Simulation summary

YB$_6$ [Pm-3m] (at 2.5 GPa) was studied in DFT (LDA), where its calculated band gap equals 0.00 eV.
Within GW (G0W0@PBE), cubic KTaO$_3$ is found to have a calculated band gap of 3.25 eV. When it is measured, the band gap is 3.5 eV (powder, diffuse reflectance).
half-Heusler TiNiSn [F-43m] was studied in DFT-PBE, where its calculated band gap equals 0.50 eV.
LiAu$_2$Al [Fm-3m] was studied in LDA (VWN), where its calculated band gap equals 0.00 eV.